Calculated properties

B2 ScRu (Pm-3m) / MS2 / formation enthalpy -0.51 eV atom⁻¹; vs measured: formation enthalpy = -89 kJ/mol (give or take 0.023, by direct synthesis calorimetry)
Au1 I3 Rb1 (C2/m) / DFT (PBEsol) / formation enthalpy -0.66 eV atom⁻¹
L21 Co2MnSn / vdW-DF3-opt2 / volume 13.1 Å^3/atom; vs measured: volume = 13.57 Å³/atom (diffraction)
FeAl2O4 (Fd-3m) / HSE06+D3 (remark: D3 may have made this false) / formation enthalpy -2.81 eV atom⁻¹; vs measured: formation enthalpy = -470 kcal/mol (298 K)
KBH4 (P42/nmc) / BEEF-vdW / formation enthalpy -0.41 eV atom⁻¹; vs measured: KBH4 (Fm-3m): formation enthalpy = -54.2 kcal/mol (298 K)
B2 ErAu / revTPSS / a-axis lattice constant 3.518 Å; vs measured: a = 3.535 Å (diffraction)
Rb2ZrF6 (P-3m1) / HSE06+D3 / a-axis lattice constant 6.098 Å / c-axis length 4.749 Å; vs measured: a = 6.16, c = 4.82 Å (X-ray diffraction)
bunsenite (NiO) / r2SCAN+D3 (remark: D3 may have made this false) / theoretical electronic band gap 2.37 eV; vs measured: band gap = 4.3 eV (rocksalt (cubic))
marcasite-type RuAs2 / DFT (PBEsol) / volume 16.5 Å^3/atom; vs measured: volume = 16.61 Å³/atom (diffraction)
Eu1 O4 W1 (I41/a) / PBE0 / Eu spin moment 6.81 Bohr magnetons / W spin moment 0.01 Bohr magnetons
Ce1 Os4 P12 (Im-3) / SCAN / net magnetic moment μ 0.00 μ_B/atom
CsCl-type MgAg / revTPSS / B0 73 GPa; vs measured: bulk modulus = 65.5 GPa (beta', single crystal, 300 K, from single-crystal elastic constants)
Ba8 S15 Sn4 (Pca21), on the r2SCAN+rVV10 structure / r2SCAN0 / theoretical min. direct gap 3.74 eV; vs measured: band gap = 2.31 eV (orthorhombic)
zinc blende CuCl / r2SCAN meta-GGA / volume 19.2 Å^3/atom; vs measured: volume = 19.90 Å³/atom (diffraction)
Ba1 F4 Mg1 (Cmc21) / RPBE / second-order elastic constant C33 85.2 GPa / second-order elastic constant C44 14.8 GPa / second-order elastic constant C66 25.3 GPa
Ru3 Sn7 (Im-3m) / r2SCAN meta-GGA / volume 20.8 Å^3/atom; vs measured: volume = 20.46 Å³/atom (293 K, diffraction)
Ba5Ta4O15 (P-3m1) / DFT (PBE) / a-axis lattice constant 5.840 Å / c-axis length 11.958 Å; vs measured: a = 5.776, c = 11.82 Å (diffraction)
YAl2 (Fd-3m) / r2SCAN meta-GGA / polycrystalline shear modulus G 68.5 GPa / Young's modulus of a randomly oriented polycrystal 162 GPa / ν (polycrystalline) 0.184 / second-order elastic constant C11 189 GPa / second-order elastic constant C12 33.7 GPa / second-order elastic constant C13 33.7 GPa; vs measured: C11 = 171 GPa
beta-SrCN2 / r2SCAN meta-GGA / a-axis lattice constant 3.979 Å / c-axis length 15.087 Å; vs measured: a = 3.973, c = 15.028 Å (293 K, diffraction)
I1 In1 (Cmcm) / PBE0 / static dielectric constant ε0 40.4; vs measured: static permittivity = 25.7
Ca10Ge16B6O51 (Pba2), on the r2SCAN structure / B3LYP / theoretical electronic band gap 5.21 eV
Cd1 Ce1 Cs1 Se3 (Cmcm) / optB86b-vdW / formation enthalpy -1.35 eV atom⁻¹
Td-WTe2 / OFR2 / net magnetic moment μ 0.00 μ_B/atom
chalcocyanite (CuSO4) / r2SCAN meta-GGA / cohesive energy per atom 4.22 eV atom⁻¹; vs measured: cohesive energy = 2385.2 kJ/mol (298.15 K, atomisation enthalpy at 298 K)